Computed values

Crystal  Space group  Case  Functional  Volume [A^3/atom]  experimental value
inverse perovskite Ca3OSn  -  +0.75% biaxial strain in the (111) plane  r²SCAN  23  unstrained Ca3OSn (Pm-3m): volume = 22.59 Å³/atom (diffraction)
stannite Cu2SiTe4Zn  I-42m  +2.4% biaxial strain in the (100) plane  HSE  27  -